Relaxed structures from a DFT study of Ir on Be's site in BeO (P63mc)

They can include metastable forms and reference structures, such as a clean host or a free molecule. Learned potentials proposed many of the starting structures, and made any amorphous part.

A periodic cell (Be111IrO112, charge +3), relaxed in r2SCAN:
224
Lattice="-1.3454 11.6517 -4.3705 -9.4179 6.991 4.3705 9.4179 -2.3303 8.741" pbc="T T T"
O -1.345 8.546 -2.718
O -2.694 10.866 -2.71
O 0.004 10.865 -2.709
O -4.045 13.205 -2.71
Be -1.345 10.079 -2.148
Be -2.749 12.393 -2.126
O 0 3.376 -0.581
O -1.36 5.475 -0.532
O -2.693 7.781 -0.532
O 0.001 7.778 -0.53
O -4.039 10.1 -0.529
O -1.346 10.102 -0.524
O 1.347 10.1 -0.528
O -5.381 12.424 -0.529
O -2.695 12.425 -0.525
O -6.716 14.748 -0.534
Ir 0.002 1.553 -0.261
Be -2.715 6.254 0.009
Be 0.001 6.251 0.014
Be -4.033 8.55 0.003
Be -1.344 8.551 0.013
Be 1.348 8.551 0.01
Be -5.375 10.877 0.005
Be -2.692 10.867 0.022
Be 0.002 10.866 0.022
Be 2.688 10.875 0.005
Be -6.721 13.203 0.002
Be -4.043 13.204 0.019
Be -1.345 13.2 0.019
Be -8.051 15.492 0.007
Be -5.378 15.531 0.008
Be -1.479 4.021 0.073
Be -9.366 17.68 0.072
O -6.707 8.55 1.626
O -8.057 10.889 1.627
O 0 1.553 1.721
O -4.034 3.882 1.651
O -1.349 3.893 1.664
O 1.351 3.892 1.664
O -5.38 6.213 1.653
O -2.69 6.219 1.657
O 0.001 6.217 1.659
O 2.692 6.217 1.656
O -4.028 8.546 1.651
O -1.341 8.545 1.658
O 1.346 8.545 1.657
O 4.038 8.546 1.654
O -5.383 10.873 1.658
O -2.691 10.874 1.658
O -0.003 10.874 1.658
O 2.683 10.875 1.652
O -9.417 13.206 1.655
O -6.721 13.21 1.652
O -4.036 13.202 1.656
O -1.345 13.202 1.651
O -8.068 15.532 1.654
O -5.379 15.536 1.652
Be 1.404 0.741 2.245
Be -2.707 3.115 2.219
Be 2.709 3.114 2.22
Be 0.001 3.172 2.244
Be -4.031 5.439 2.19
Be 4.035 5.434 2.189
Be -1.347 5.471 2.211
Be 1.349 5.469 2.211
Be -5.343 7.762 2.172
Be -2.681 7.776 2.189
Be 0.002 7.778 2.193
Be 2.686 7.772 2.188
Be -6.711 10.107 2.166
Be -4.028 10.1 2.187
Be -1.345 10.099 2.193
Be 1.336 10.098 2.188
Be 3.999 10.093 2.172
Be -5.377 12.431 2.187
Be -2.69 12.425 2.191
Be 0 12.424 2.191
Be -8.058 12.464 2.174
Be -9.413 14.762 2.194
Be -6.718 14.762 2.189
Be -4.042 14.75 2.184
Be -8.047 17.07 2.21
O 1.35 0.772 3.846
O 4.039 0.776 3.841
O -2.687 3.103 3.844
O 0.001 3.11 3.846
O 2.689 3.101 3.844
O 5.381 3.106 3.838
O -6.703 5.404 3.835
O -4.027 5.431 3.837
O 4.028 5.424 3.836
O -7.839 7.632 3.787
O 5.359 7.735 3.834
O -5.342 7.763 3.834
O -2.677 7.766 3.838
O 0.001 7.764 3.847
O 2.685 7.763 3.839
O 6.496 9.963 3.787
O -6.743 10.088 3.846
O -4.035 10.096 3.839
O -1.348 10.098 3.84
O 1.332 10.096 3.837
O 3.999 10.093 3.835
O -5.383 12.429 3.84
O -2.69 12.427 3.839
O 0 12.427 3.839
O -8.056 12.465 3.838
O -6.721 14.771 3.84
O -4.038 14.757 3.833
O -1.339 5.439 3.851
O 1.342 5.437 3.85
Be -2.691 15.502 4.337
Be 2.699 1.551 4.389
Be 5.377 1.559 4.37
Be -1.351 3.884 4.383
Be 1.353 3.882 4.382
Be 4.037 3.876 4.377
Be -5.351 6.196 4.38
Be -2.689 6.216 4.37
Be 0.002 6.219 4.374
Be 2.693 6.212 4.369
Be 5.362 6.172 4.375
Be 6.677 8.358 4.441
Be -3.99 8.549 4.375
Be 1.342 8.546 4.365
Be 4.009 8.528 4.377
Be -6.541 8.591 4.441
Be -1.34 8.551 4.365
Be -5.34 10.896 4.38
Be -2.684 10.877 4.372
Be -0.009 10.875 4.37
Be 2.644 10.876 4.374
Be 5.198 10.923 4.441
Be -7.938 11.011 4.443
Be -6.7 13.245 4.379
Be -4.03 13.202 4.367
Be -1.345 13.193 4.365
Be 1.34 13.199 4.367
Be -5.38 15.541 4.367
O 6.709 -0.769 5.997
O 2.692 1.55 6.027
O 5.383 1.553 6.027
O -1.347 3.88 6.024
O 1.349 3.878 6.023
O 4.037 3.88 6.024
O 6.723 3.891 6.021
O -5.38 6.213 6.023
O -2.693 6.215 6.02
O 2.696 6.212 6.02
O 5.38 6.212 6.022
O -6.718 8.543 6.031
O -4.032 8.545 6.02
O -1.345 8.549 6.02
O 1.347 8.549 6.02
O 4.035 8.543 6.021
O -5.385 10.87 6.021
O -2.693 10.875 6.022
O -0.002 10.875 6.022
O 2.689 10.872 6.021
O -4.04 13.196 6.019
O -1.345 13.205 6.024
O 1.349 13.196 6.019
O -2.694 15.514 5.996
O 0.001 6.214 6.064
Be 6.711 0.787 6.535
Be 0.001 3.095 6.548
Be 8.059 3.142 6.544
Be -1.378 5.418 6.512
Be 1.379 5.417 6.511
Be -2.69 7.773 6.546
Be 0 7.808 6.509
Be 2.69 7.767 6.545
Be -1.348 10.108 6.549
Be -4.06 14.729 6.541
Be -1.345 14.737 6.534
Be 4.03 0.775 6.555
Be 2.699 3.097 6.554
Be 5.379 3.111 6.554
Be -4.036 5.432 6.554
Be 4.042 5.428 6.553
Be 6.722 5.44 6.561
Be 5.357 7.749 6.578
Be -5.351 7.756 6.578
Be -4.029 10.099 6.56
Be 1.34 10.106 6.552
Be 4.008 10.085 6.578
Be -2.693 12.421 6.552
Be 0.002 12.421 6.552
Be 2.69 12.421 6.559
O 4.036 0.774 8.209
O 6.743 0.769 8.217
O 0.001 3.102 8.197
O 2.694 3.104 8.204
O 5.383 3.11 8.21
O -4.037 5.44 8.202
O -1.346 5.437 8.212
O 1.348 5.436 8.211
O 4.04 5.436 8.203
O -2.693 7.771 8.197
O 0.001 7.771 8.212
O 2.696 7.77 8.196
O -1.346 10.102 8.203
O 1.346 10.101 8.203
O -2.693 12.427 8.208
O 0.003 12.426 8.209
O -1.344 14.775 8.216
Be 0.001 6.215 8.321
Be 5.342 1.576 8.749
Be 1.347 3.85 8.708
Be 4.034 3.885 8.737
Be -2.718 6.231 8.709
Be 2.72 6.229 8.709
Be -1.371 8.563 8.708
Be 1.373 8.562 8.709
Be -2.696 10.872 8.738
Be 0 10.871 8.737
Be -1.345 13.157 8.75
O 1.35 3.862 10.367
O -1.36 8.559 10.368
Be -1.455 5.373 10.774
Be 1.456 5.372 10.774
O 0.001 6.213 10.765
Be 0.001 7.895 10.775
Be 2.715 3.076 10.912

A periodic cell (Be111IrO112, charge -1, atomic moments summing to 1.8 μB), relaxed in r2SCAN:
224
Lattice="-1.3454 11.6517 -4.3705 -9.4179 6.991 4.3705 9.4179 -2.3303 8.741" pbc="T T T"
O -1.345 8.549 -2.717
O -2.707 10.865 -2.695
O 0.018 10.864 -2.694
O -4.054 13.199 -2.693
Be -1.345 10.107 -2.175
Be -2.746 12.398 -2.07
O 0.001 3.413 -0.725
O -1.373 5.49 -0.531
O -2.695 7.783 -0.531
O 0 7.781 -0.53
O -4.048 10.086 -0.524
O -1.346 10.106 -0.514
O 1.357 10.087 -0.521
O -5.4 12.427 -0.524
O -6.718 14.75 -0.532
O -2.77 12.385 -0.416
Be -1.335 3.904 -0.018
Be -2.698 6.233 0.004
Be 0 6.225 -0.002
Be -4.041 8.544 0.004
Be 1.352 8.544 0.006
Be -1.346 8.552 0.005
Be -5.383 10.876 0.004
Be -2.708 10.854 0.046
Be 0.016 10.854 0.046
Be -6.732 13.205 0.004
Be -4.064 13.204 0.045
Be -8.063 15.523 0.004
Ir 0.002 1.558 0.332
O -6.697 8.564 1.599
O -8.043 10.895 1.598
O -4.033 3.886 1.655
O -1.347 3.909 1.677
O 1.347 3.907 1.677
O -5.383 6.216 1.655
O -2.697 6.226 1.659
O 0.001 6.224 1.658
O 2.699 6.225 1.661
O -4.031 8.547 1.654
O -1.343 8.544 1.659
O 1.35 8.545 1.659
O 4.041 8.552 1.655
O -5.373 10.882 1.654
O -2.691 10.86 1.687
O 0 10.859 1.687
O 2.684 10.879 1.655
O -9.42 13.207 1.653
O -6.725 13.212 1.654
O -4.051 13.215 1.684
O -1.346 13.204 1.659
O -8.068 15.527 1.658
O -5.386 15.54 1.653
Be -2.684 3.106 2.195
Be 2.683 3.103 2.196
Be -4.036 5.439 2.189
Be 4.035 5.434 2.189
Be -1.351 5.454 2.193
Be 1.353 5.453 2.193
Be -5.378 7.774 2.188
Be -2.691 7.773 2.191
Be 0.003 7.771 2.189
Be 2.698 7.774 2.192
Be -6.726 10.101 2.168
Be -4.039 10.097 2.199
Be -1.346 10.092 2.206
Be 1.348 10.097 2.201
Be 4.035 10.109 2.189
Be -8.068 12.433 2.188
Be -5.387 12.43 2.2
Be -2.69 12.431 2.187
Be -0.001 12.431 2.187
Be -9.418 14.761 2.189
Be -6.725 14.759 2.192
Be -4.047 14.764 2.2
Be -8.064 17.079 2.194
Be 1.401 0.745 2.3
O -0.002 1.556 2.297
Be 0 3.174 2.3
O -7.811 7.617 3.644
O 6.468 9.95 3.647
O 4.056 0.776 3.847
O 5.382 3.11 3.837
O -6.7 5.39 3.839
O -4.027 5.435 3.839
O 4.031 5.426 3.839
O -1.35 5.459 3.848
O 1.353 5.457 3.848
O 5.357 7.722 3.837
O -5.327 7.77 3.839
O -2.678 7.776 3.841
O 0.003 7.775 3.84
O 2.688 7.771 3.84
O -6.724 10.103 3.822
O -4.037 10.102 3.847
O 1.335 10.1 3.847
O 3.985 10.103 3.839
O -5.381 12.429 3.847
O -2.692 12.43 3.842
O 0.001 12.43 3.842
O -8.046 12.479 3.841
O -6.717 14.769 3.843
O -4.044 14.759 3.839
O -2.686 3.107 3.855
O 2.688 3.104 3.856
O -1.348 10.099 3.851
O 1.423 0.733 3.953
O 0 3.199 3.954
Be 0 1.554 4.339
Be 4.041 -0.777 4.377
Be 2.719 1.55 4.415
Be 5.388 1.558 4.372
Be -4.033 3.884 4.373
Be -1.357 3.912 4.413
Be 1.358 3.911 4.412
Be 4.034 3.88 4.375
Be -8.053 6.214 4.352
Be -5.377 6.212 4.366
Be -2.691 6.224 4.373
Be 0.002 6.223 4.375
Be 2.695 6.221 4.372
Be 5.375 6.202 4.372
Be -6.719 8.53 4.352
Be -4.023 8.548 4.375
Be -1.341 8.548 4.375
Be 1.347 8.549 4.373
Be 4.037 8.547 4.365
Be 6.711 8.547 4.352
Be -8.082 10.894 4.353
Be -5.39 10.873 4.373
Be -2.695 10.879 4.374
Be -0.004 10.879 4.374
Be 2.679 10.878 4.377
Be 5.375 10.863 4.354
Be -6.719 13.22 4.378
Be -4.037 13.205 4.374
Be -1.345 13.205 4.368
Be -5.378 15.544 4.376
O 6.699 -0.755 5.97
O 5.378 1.563 6.022
O 4.04 3.886 6.024
O 6.723 3.894 6.019
O -5.378 6.214 6.024
O -2.692 6.221 6.022
O 0.002 6.218 6.023
O 2.696 6.219 6.022
O 5.379 6.209 6.024
O -6.709 8.537 6.046
O -4.029 8.55 6.025
O -1.341 8.549 6.02
O 1.346 8.549 6.02
O 4.036 8.547 6.021
O -5.388 10.872 6.026
O -2.695 10.875 6.023
O -0.003 10.877 6.022
O 2.683 10.877 6.027
O -4.039 13.198 6.022
O -1.345 13.195 6.019
O 1.349 13.197 6.022
O -2.689 15.504 5.97
O 2.705 1.561 6.054
O -1.361 3.897 6.051
O 1.362 3.895 6.05
Be 6.729 0.782 6.539
Be 0 3.105 6.547
Be -2.69 7.775 6.549
Be 2.696 7.773 6.547
Be -1.344 14.758 6.536
Be 4.042 0.78 6.569
Be 2.702 3.111 6.571
Be 5.384 3.112 6.559
Be 8.066 3.113 6.558
Be -4.038 5.44 6.553
Be -1.347 5.446 6.562
Be 1.35 5.445 6.562
Be 4.04 5.436 6.555
Be 6.727 5.444 6.558
Be -5.369 7.769 6.562
Be 0.002 7.772 6.553
Be 5.375 7.759 6.562
Be -4.04 10.1 6.557
Be -1.348 10.104 6.552
Be 1.342 10.105 6.554
Be 4.024 10.099 6.563
Be -2.691 12.428 6.556
Be 0.001 12.429 6.558
Be 2.694 12.428 6.559
Be -4.032 14.755 6.556
O 4.038 0.78 8.216
O 6.725 0.784 8.193
O 0.001 3.101 8.19
O 2.701 3.106 8.209
O 5.38 3.112 8.211
O -4.037 5.438 8.199
O -1.347 5.443 8.201
O 1.349 5.443 8.201
O 4.041 5.432 8.199
O -2.692 7.777 8.186
O 0.001 7.776 8.194
O 2.696 7.774 8.185
O -1.347 10.109 8.195
O 1.34 10.107 8.197
O -2.69 12.427 8.207
O 0 12.425 8.21
O -1.345 14.754 8.191
Be 2.694 1.554 8.744
Be 5.39 1.554 8.742
Be -1.343 3.874 8.719
Be 1.346 3.874 8.719
Be 4.037 3.885 8.746
Be -2.699 6.227 8.72
Be 0.001 6.22 8.732
Be 2.703 6.224 8.719
Be -1.353 8.556 8.717
Be 1.356 8.554 8.718
Be -2.691 10.88 8.74
Be -0.003 10.877 8.741
Be -1.345 13.213 8.738
O 1.347 3.852 10.34
O -1.373 8.567 10.338
O 0.001 6.218 10.368
Be 2.689 3.101 10.928
Be -1.379 5.42 10.853
Be 1.381 5.419 10.851
Be 0.001 7.812 10.852

A periodic cell (Be111IrO112, charge -3), relaxed in r2SCAN with forces of up to 0.12 eV/Å left:
224
Lattice="-1.3454 11.6517 -4.3705 -9.4179 6.991 4.3705 9.4179 -2.3303 8.741" pbc="T T T"
O -1.345 8.528 -2.714
O 0.011 10.827 -2.684
O -2.692 10.861 -2.716
O -4.043 13.2 -2.718
Be -1.346 10.097 -2.182
Be -2.693 12.421 -2.158
O -0.136 3.69 -0.589
O -1.439 5.581 -0.525
O -2.717 7.811 -0.532
O 0.002 7.787 -0.528
O -4.042 10.096 -0.541
O -1.347 10.101 -0.523
O 1.36 10.087 -0.526
O -5.382 12.415 -0.542
O -2.733 12.397 -0.472
O -6.698 14.704 -0.535
Be -1.447 4.001 0.032
Be 0.013 6.198 -0.016
Be -2.735 6.274 0.01
Be -1.345 8.55 -0.003
Be 1.358 8.538 -0.005
Be -4.053 8.562 0.006
Be -5.379 10.87 0.003
Be -2.698 10.868 0.016
Be 0.013 10.869 0.005
Be -6.716 13.173 0.008
Be -4.041 13.192 0.014
Be -8.037 15.457 0.01
Be -5.373 15.522 -0.006
Be -9.361 17.708 0.034
O 4.046 8.547 1.65
O -6.7 8.559 1.622
O -4.027 8.557 1.647
O -8.04 10.881 1.623
O -5.347 10.888 1.632
O 2.681 10.874 1.648
O -6.707 13.197 1.65
O -1.337 13.202 1.642
O -5.377 15.532 1.646
O -4.046 3.882 1.653
O -1.375 3.907 1.684
O 1.379 3.908 1.708
O -5.393 6.21 1.657
O -2.71 6.233 1.664
O 0.003 6.215 1.653
O 2.715 6.225 1.66
O -1.338 8.544 1.651
O 1.355 8.541 1.65
O -2.675 10.868 1.664
O 0.006 10.866 1.659
O -9.421 13.189 1.659
O -4.029 13.211 1.659
O -8.06 15.499 1.667
O -0.025 1.53 2.018
Be 1.341 0.782 2.183
Be -2.687 3.097 2.185
Be 0.01 3.088 2.178
Be 2.704 3.104 2.192
Be -4.05 5.439 2.191
Be -1.349 5.445 2.187
Be 1.36 5.435 2.174
Be 4.052 5.435 2.187
Be -5.395 7.776 2.222
Be -2.696 7.779 2.19
Be 0.007 7.761 2.174
Be 2.708 7.768 2.182
Be -6.727 10.09 2.217
Be -4.031 10.103 2.192
Be -1.336 10.095 2.186
Be 1.35 10.095 2.183
Be 4.043 10.106 2.19
Be -8.066 12.403 2.223
Be -5.369 12.422 2.193
Be -2.677 12.432 2.174
Be 0.002 12.431 2.172
Be -9.416 14.738 2.196
Be -6.715 14.74 2.195
Be -4.032 14.759 2.181
Be -8.064 17.071 2.192
O 6.437 9.925 3.708
O 4.058 0.768 3.844
O -2.686 3.093 3.84
O 5.389 3.097 3.839
O -6.646 5.273 3.844
O -4.015 5.416 3.834
O -1.34 5.448 3.836
O 4.036 5.418 3.839
O 1.356 5.45 3.84
O -7.628 7.349 3.785
O 5.352 7.699 3.835
O -5.256 7.757 3.83
O -2.65 7.775 3.832
O 0.015 7.77 3.827
O 2.692 7.764 3.83
O -3.964 10.115 3.841
O -1.321 10.1 3.835
O 1.336 10.097 3.832
O 3.967 10.098 3.834
O -6.523 10.207 3.81
O -2.667 12.436 3.833
O 0.004 12.428 3.83
O -8.012 12.528 3.834
O -5.327 12.471 3.841
O -6.698 14.782 3.841
O -4.027 14.765 3.824
O 1.39 0.749 3.894
O 0.006 3.148 3.885
O 2.703 3.103 3.855
Ir -9.018 8.767 4.097
Be 0.005 1.55 4.308
Be 6.724 8.55 4.349
Be 5.39 10.86 4.348
Be 4.045 -0.779 4.369
Be 2.705 1.543 4.375
Be 5.394 1.544 4.373
Be -1.339 3.884 4.363
Be 1.351 3.888 4.367
Be 4.04 3.873 4.373
Be -5.385 6.223 4.353
Be -2.69 6.219 4.353
Be 0.009 6.214 4.358
Be 2.699 6.213 4.361
Be 5.379 6.193 4.37
Be -4.012 8.549 4.365
Be -1.327 8.545 4.361
Be 1.357 8.544 4.359
Be 4.047 8.544 4.355
Be -6.858 8.642 4.396
Be -8.049 10.709 4.393
Be -5.293 10.919 4.38
Be -2.657 10.882 4.37
Be 0.008 10.877 4.367
Be 2.679 10.873 4.369
Be -6.703 13.215 4.368
Be -4.009 13.224 4.37
Be -1.333 13.214 4.367
Be -5.365 15.545 4.369
O 6.686 -0.765 5.975
O 2.698 1.555 6.032
O 5.369 1.559 6.021
O -1.348 3.88 6.006
O 1.357 3.883 6.016
O 4.037 3.885 6.023
O 6.714 3.889 6.017
O -5.379 6.206 6.021
O -2.696 6.219 5.996
O 0.005 6.213 6
O 2.702 6.217 6.006
O 5.379 6.205 6.021
O -4.011 8.549 6.025
O -1.334 8.546 6.004
O 1.356 8.543 6.002
O 4.041 8.54 6.012
O -5.343 10.885 6.041
O -2.67 10.873 6.023
O 0.008 10.864 6.017
O 2.687 10.867 6.02
O -4.02 13.197 6.02
O -1.335 13.183 6.016
O 1.348 13.181 6.014
O -2.692 15.49 5.976
O -6.684 8.548 6.08
Be 6.746 0.776 6.544
Be 0.006 3.102 6.534
Be -4.039 5.437 6.541
Be -1.357 5.43 6.517
Be 1.359 5.432 6.539
Be -5.37 7.768 6.546
Be -2.682 7.769 6.545
Be 0.008 7.772 6.537
Be 5.389 7.766 6.546
Be 4.044 10.095 6.546
Be -1.331 14.768 6.544
Be 4.039 0.777 6.556
Be 2.694 3.107 6.559
Be 5.381 3.106 6.56
Be 8.067 3.079 6.575
Be 4.038 5.435 6.559
Be 6.724 5.434 6.559
Be 2.699 7.766 6.55
Be -4.021 10.095 6.558
Be -1.335 10.092 6.558
Be 1.351 10.091 6.558
Be -2.677 12.425 6.557
Be 0.007 12.419 6.559
Be 2.691 12.418 6.557
Be -4.018 14.755 6.561
O -1.379 5.418 8.124
O 4.021 0.777 8.206
O 6.688 0.794 8.202
O 0.004 3.104 8.178
O 2.689 3.104 8.201
O 5.355 3.121 8.213
O -4.037 5.437 8.19
O 1.361 5.428 8.155
O 4.032 5.438 8.202
O -2.687 7.764 8.182
O 0.005 7.78 8.153
O 2.697 7.766 8.187
O -1.342 10.089 8.199
O 1.35 10.085 8.2
O -2.69 12.403 8.208
O 0.004 12.388 8.213
O -1.345 14.707 8.203
Be -0.022 6.199 8.634
Be 2.687 1.557 8.744
Be 5.365 1.554 8.739
Be -1.336 3.886 8.722
Be -2.689 6.214 8.721
Be 2.68 6.214 8.749
Be 1.346 8.528 8.75
Be -2.685 10.858 8.747
Be -1.347 13.181 8.74
Be 1.339 3.891 8.751
Be 4.017 3.889 8.755
Be -1.337 8.527 8.753
Be 0.002 10.846 8.755
O -0.099 6.154 10.151
O 1.337 3.839 10.355
O -1.385 8.552 10.354
Be 2.669 3.106 10.944
Be -1.351 5.43 10.898
Be 1.299 5.563 11.016
Be 0.094 7.651 11.015

A periodic cell (Be111IrO112, charge -2, atomic moments summing to 0.9 μB), relaxed in r2SCAN:
224
Lattice="-1.3454 11.6517 -4.3705 -9.4179 6.991 4.3705 9.4179 -2.3303 8.741" pbc="T T T"
O -1.343 8.543 -2.723
O 0.033 10.834 -2.712
O -2.703 10.876 -2.702
O -4.086 13.207 -2.712
Be -1.335 10.12 -2.194
Be -2.774 12.431 -2.103
O -0.033 3.378 -0.639
O -1.376 5.493 -0.532
O -2.695 7.785 -0.534
O 0.003 7.779 -0.532
O -4.047 10.086 -0.532
O -1.346 10.105 -0.529
O 1.359 10.094 -0.527
O -5.398 12.423 -0.529
O -6.71 14.729 -0.532
O -2.767 12.385 -0.432
Be -9.376 17.817 -0.055
Be -1.352 3.906 0
Be -2.698 6.236 0.004
Be 0.007 6.213 -0.002
Be -4.041 8.546 0.006
Be 1.352 8.548 -0.001
Be -1.342 8.555 -0.003
Be -5.38 10.874 0
Be -2.704 10.858 0.027
Be 0.008 10.888 -0.009
Be -6.729 13.191 0.008
Be -4.058 13.201 0.033
Be -8.051 15.499 0.006
Ir 0.324 1.397 0.237
O -5.389 6.216 1.65
O -6.685 8.577 1.568
O -8.054 10.881 1.623
O -5.367 10.885 1.646
O -1.348 13.204 1.643
O -4.043 3.888 1.654
O -1.365 3.933 1.664
O 1.358 3.92 1.707
O -2.702 6.235 1.656
O 0.002 6.229 1.658
O 2.704 6.231 1.662
O -4.031 8.549 1.652
O -1.341 8.55 1.652
O 1.35 8.55 1.653
O 4.043 8.551 1.655
O -2.69 10.861 1.674
O -0.001 10.872 1.655
O 2.683 10.877 1.653
O -9.417 13.2 1.656
O -6.725 13.2 1.658
O -4.049 13.214 1.676
O -8.06 15.514 1.66
O -5.382 15.532 1.651
Be 1.374 0.855 2.112
O -0.187 1.675 2.17
Be -2.684 3.107 2.185
Be 2.711 3.117 2.215
Be -4.042 5.443 2.189
Be 4.045 5.441 2.187
Be -1.356 5.463 2.187
Be 1.357 5.455 2.195
Be -5.392 7.778 2.222
Be -2.694 7.781 2.191
Be 0.004 7.774 2.183
Be 2.7 7.777 2.189
Be -6.72 10.096 2.177
Be -4.038 10.095 2.197
Be -1.343 10.1 2.188
Be 1.342 10.104 2.184
Be 4.035 10.108 2.196
Be -8.069 12.417 2.21
Be -5.384 12.426 2.199
Be -2.688 12.43 2.173
Be -0.005 12.434 2.166
Be -9.415 14.759 2.187
Be -6.723 14.751 2.194
Be -4.043 14.762 2.196
Be -8.057 17.086 2.187
Be -0.026 3.195 2.28
O -7.678 7.48 3.493
O 6.391 9.94 3.681
O -2.683 3.104 3.847
O 5.388 3.105 3.84
O -6.67 5.339 3.833
O -4.016 5.426 3.837
O 4.035 5.427 3.84
O -1.347 5.462 3.844
O 5.353 7.707 3.837
O -5.295 7.759 3.849
O -2.664 7.777 3.838
O 0.005 7.777 3.835
O 2.686 7.772 3.837
O -6.689 10.126 3.812
O -4.024 10.104 3.844
O -1.344 10.102 3.84
O 1.322 10.102 3.835
O 3.949 10.102 3.837
O -5.372 12.435 3.844
O -2.689 12.428 3.832
O -0.001 12.43 3.828
O -6.715 14.766 3.844
O -4.04 14.758 3.836
O 1.381 0.771 3.873
O 4.072 0.766 3.868
O 2.698 3.122 3.871
O 0.005 3.205 3.948
O 1.356 5.467 3.853
O -8.049 12.464 3.851
Be -0.006 1.562 4.3
Be 4.045 -0.779 4.377
Be 2.701 1.548 4.369
Be 5.395 1.552 4.381
Be -4.03 3.879 4.369
Be -1.353 3.911 4.401
Be 1.36 3.914 4.404
Be 4.042 3.882 4.376
Be -5.37 6.223 4.363
Be -2.689 6.226 4.369
Be 0.004 6.225 4.371
Be 2.7 6.224 4.37
Be 5.381 6.201 4.369
Be -4.027 8.542 4.378
Be -1.337 8.55 4.37
Be 4.041 8.549 4.358
Be -6.875 8.579 4.442
Be 1.347 8.551 4.365
Be 6.725 8.573 4.351
Be -8.085 10.808 4.401
Be -5.379 10.872 4.372
Be -2.691 10.877 4.369
Be -0.007 10.88 4.367
Be 2.663 10.877 4.371
Be 5.355 10.858 4.356
Be -6.723 13.208 4.378
Be -4.033 13.206 4.372
Be -1.346 13.202 4.357
Be -5.374 15.54 4.377
O 6.698 -0.754 5.976
O 2.698 1.556 6.028
O 5.382 1.564 6.028
O -1.361 3.896 6.041
O 1.363 3.897 6.045
O 4.048 3.886 6.022
O 6.727 3.89 6.02
O -5.362 6.208 6.027
O -2.684 6.219 6.021
O 0.004 6.218 6.021
O 2.7 6.219 6.02
O 5.385 6.208 6.021
O -1.328 8.548 6.019
O 1.349 8.547 6.014
O 4.036 8.546 6.016
O -3.988 8.55 6.032
O -5.364 10.892 6.029
O -2.684 10.874 6.021
O -0.003 10.872 6.018
O 2.67 10.874 6.024
O -4.029 13.202 6.019
O -1.345 13.183 6.006
O 1.348 13.188 6.012
O -2.686 15.505 5.974
O -6.583 8.575 6.129
Be -0.002 3.101 6.53
Be 2.699 7.775 6.543
Be -1.343 14.749 6.522
Be 4.038 0.779 6.556
Be 6.732 0.777 6.552
Be 2.705 3.104 6.551
Be 5.388 3.111 6.562
Be 8.07 3.107 6.565
Be -4.033 5.435 6.551
Be -1.345 5.443 6.559
Be 1.352 5.444 6.557
Be 4.046 5.435 6.551
Be 6.732 5.444 6.555
Be -5.325 7.766 6.582
Be -2.672 7.773 6.553
Be 0.009 7.771 6.553
Be 5.385 7.765 6.552
Be -4.03 10.097 6.556
Be -1.343 10.1 6.554
Be 1.339 10.099 6.556
Be 4.017 10.101 6.553
Be -2.687 12.425 6.553
Be 0.002 12.424 6.553
Be 2.691 12.423 6.557
Be -4.025 14.758 6.566
O 4.03 0.781 8.207
O 6.713 0.785 8.201
O -0.008 3.094 8.17
O 2.705 3.099 8.188
O 5.379 3.115 8.211
O -4.031 5.433 8.2
O -1.345 5.439 8.196
O 1.35 5.44 8.192
O 4.045 5.431 8.19
O -2.68 7.772 8.195
O 0.005 7.771 8.194
O 2.695 7.778 8.179
O -1.343 10.097 8.201
O 1.34 10.095 8.203
O -2.688 12.413 8.204
O 0.004 12.408 8.206
O -1.342 14.722 8.169
Be 2.691 1.552 8.735
Be 5.383 1.554 8.742
Be -1.342 3.877 8.723
Be 1.344 3.857 8.688
Be 4.034 3.886 8.744
Be -2.694 6.221 8.731
Be -0.004 6.217 8.736
Be 2.71 6.228 8.708
Be -1.344 8.545 8.736
Be 1.353 8.543 8.736
Be -2.687 10.872 8.742
Be 0 10.867 8.748
Be -1.343 13.202 8.733
O 1.34 3.812 10.284
O -0.005 6.21 10.361
O -1.363 8.557 10.362
Be 1.393 5.394 10.778
Be 2.688 3.095 10.922
Be -1.382 5.418 10.912
Be 0 7.783 10.921
